Benchmark for NdTa7O19 (P-6c2)

Volume. Calculations give 12.45 Å³/atom with DFT-r2SCAN. Measurements give 12.38 Å³/atom (diffraction).